{"compound": "tetragonal Ni4Co", "space_group": "I4/m", "method": "r2SCAN meta-GGA", "magnetic moment [μB/atom]": 0.95}
{"compound": "SrGaAlSe4", "space_group": "P4/nbm", "system": "(100) surface, 7.7 Å film", "method": "HSE06 hybrid DFT", "valence band maximum below the vacuum level [eV]": 6.76}
{"compound": "tetragonal AlMo2Ti3", "space_group": "P4/mmm", "method": "EAM (force field)", "remark": "doubtful: it relaxed to a cell whose proportions differ from the given one's by over 8%", "bulk elastic modulus [GPa]": 129}
{"compound": "tetragonal AuPd3(100) surface", "space_group": "I4/mmm", "system": "3.9 Å film", "method": "r2SCAN meta-GGA", "mean nearest-neighbour distance [angstrom]": 2.752, "film thickness t from the outermost nuclear positions [angstrom]": 2.125, "minimum interatomic distance [angstrom]": 2.740}
{"compound": "monazite-type BiPO4", "space_group": "P21/c", "system": "Si substituting for P, 1 in 4", "method": "PBEsol+U", "remark": "doubtful: the moment doesn't fit the electron count, so bands are partly filled on this k-mesh", "net spin magnetisation per cell [Bohr magnetons]": 0.853, "largest atomic spin magnetic moment [Bohr magnetons]": 0.160}
{"compound": "BaSrIrGa", "space_group": "R3m", "method": "DFT-LDA", "remark": "doubtful: it includes the strain energy of another functional's geometry", "formation energy [eV per atom]": -0.41}
{"compound": "trigonal ordered In0.5Ga0.5As0.25Sb0.75(11-20) surface", "space_group": "P3m1", "system": "6.6 Å film", "method": "DFT (PBEsol)", "valence band maximum below the vacuum level [eV]": 4.94}
{"compound": "tetragonal In5ZnRh2", "space_group": "P42/m", "method": "HSE06 hybrid DFT", "remark": "doubtful: it includes the strain energy of another functional's geometry", "formation energy [eV per atom]": -0.48}
{"compound": "triclinic Ga3PtY3", "space_group": "P-1", "method": "HSE06 hybrid DFT", "mean density of states in a window of roughly ±0.4 eV centred on EF [states/eV per atom]": 0.450}
{"compound": "orthorhombic MgCa2AsSb", "space_group": "Cmc21", "system": "scandium replacing calcium (9-fold site), 1 in 12", "method": "HSE06 hybrid DFT", "theoretical widest gap in the density of states around EF [eV]": 1.479, "theoretical energy separation between the highest filled and lowest empty states [eV]": 0.000}
{"compound": "monoclinic MoWZrN2", "space_group": "Cc", "method": "PET-MAD-S 1.6 (machine-learned potential)", "shear modulus (VRH average) [GPa]": 118.3, "Young's modulus (Voigt–Reuss–Hill average) [GPa]": 309.6, "Poisson's ratio (Voigt–Reuss–Hill average)": 0.309, "aggregate compressional wave velocity VP [km s⁻¹]": 6.280, "transverse sound velocity vt of the polycrystalline aggregate [km s⁻¹]": 3.303, "Debye temperature (elastic) [K]": 477.4}
{"compound": "Sr4HgPb2", "space_group": "R-3m", "system": "(0001) surface, 9.2 Å film", "method": "HSE12", "remark": "doubtful: it includes the strain energy of another functional's geometry", "specific surface energy [J m-2]": 0.36}
{"compound": "tetragonal Zn3Pd(100) surface", "space_group": "I4/mmm", "system": "9.2 Å film", "method": "WC", "mean density of states in a window of roughly ±0.2 eV centred on EF [states/eV per atom]": 0.317}
{"compound": "tetragonal Al2PdZr2(100) surface", "space_group": "P4/mbm", "system": "19.4 Å film", "method": "r2SCAN meta-GGA", "specific surface energy [J m-2]": 1.94}
{"compound": "trigonal Sc2C", "space_group": "P-3m1", "system": "tungsten replacing scandium, 1 in 18", "method": "r2SCAN+SOC", "ΔE_sub [eV]": 1.26}
{"compound": "tetragonal AlPt3Y2Ge4", "space_group": "P-4m2", "system": "indium replacing germanium (site 3 of 3), 1 in 16", "method": "DFT (PBEsol)", "ΔE_sub [eV]": 1.06}
{"compound": "orthorhombic RuHfSi(100) surface", "space_group": "Pnma", "system": "15.9 Å film", "method": "r2SCAN meta-GGA", "specific surface energy [J m-2]": 2.80}
{"compound": "trigonal Zn6Se5Te(10-10) surface", "space_group": "P31m", "system": "12.1 Å film", "method": "PET-OMAD-S (machine-learned potential)", "specific surface energy [J m-2]": 0.34}
{"compound": "monoclinic Ag6Ca5Sr", "space_group": "P2/m", "system": "neutral vacant calcium site (site 1 of 3), 24-atom cell", "method": "BEEF-vdW", "mean density of states in a window of roughly ±0.4 eV centred on EF [states/eV per atom]": 0.624}
{"compound": "rhombohedral HfPbO3(11-20) surface", "space_group": "R-3", "system": "11.3 Å film", "method": "r2SCAN meta-GGA", "theoretical energy gap [eV]": 3.86, "lab value": "bulk HfPbO3 (perovskite, Pbam): band gap = 3.4 eV (optical measurement)"}
{"compound": "rhombohedral NbZr2HfN4(11-20) surface", "space_group": "R-3m", "system": "6.4 Å film", "method": "r2SCAN+SOC", "mean density of states in a window of roughly ±0.2 eV centred on EF [states/eV per atom]": 0.479}
{"compound": "monoclinic GaSc2YN4", "space_group": "Pm", "system": "neutral yttrium antisite on the gallium site, 32-atom cell, from the pure elements", "method": "r2SCAN meta-GGA", "formation enthalpy [eV]": -2.80}
{"compound": "tetragonal Pt4Rh4V", "space_group": "I4/mmm", "method": "HISS", "theoretical energy gap [eV]": 0.00}
{"compound": "tetragonal SnNa4Se4(101) surface", "space_group": "P-421c", "system": "10.8 Å film", "method": "HSE06 hybrid DFT", "theoretical Eg^dir [eV]": 2.706}
{"compound": "monoclinic Ta2PtS2Se4", "space_group": "C2/m", "system": "two-dimensional crystal, 1 layer", "method": "r2SCAN-L", "remark": "doubtful: it includes the strain energy of another functional's geometry", "formation energy [eV per atom]": -0.80}
{"compound": "orthorhombic SiS", "space_group": "Cmc21", "system": "two-dimensional crystal, 1 layer", "method": "HSE06+D3", "electron affinity [eV]": 4.44}
{"compound": "rhombohedral Ga2Zn2Pt2Mg", "space_group": "R-3m", "method": "DFT (PBEsol)", "elastic modulus C33 [GPa]": 199.8, "elastic modulus C44 [GPa]": 24.86, "Poisson's ratio (Voigt–Reuss–Hill average)": 0.358, "aggregate compressional wave velocity VP [km s⁻¹]": 4.153, "transverse sound velocity vt of the polycrystalline aggregate [km s⁻¹]": 1.954, "Debye temperature (elastic) [K]": 261.5}
{"compound": "rhombohedral perovskite CuLaO3", "system": "rhenium replacing copper, 1 in 8", "method": "r2SCAN meta-GGA", "remark": "doubtful: a missing or small moment may come from starting with too little spin, or none", "mean density of states in a window of roughly ±0.4 eV centred on EF [states/eV per atom]": 0.195}
{"compound": "tetragonal Sr2SbBr", "space_group": "I41/amd", "method": "HSE06 hybrid DFT", "V/N [Å3/atom]": 36.8}
{"compound": "InZnVF6", "space_group": "P312", "system": "(11-20) surface, 10.7 Å film", "method": "HISS", "magnetic moment [μB/atom]": 0.22}
{"compound": "cubic RhKCs2F6(110) surface", "space_group": "Fm-3m", "system": "9.6 Å film", "method": "r2SCAN meta-GGA", "specific surface energy [J m-2]": 0.42}
{"compound": "RuBiO4", "space_group": "P21/c", "system": "(001) surface, 7.3 Å film", "method": "r2SCAN meta-GGA", "work function φ [eV]": 5.08}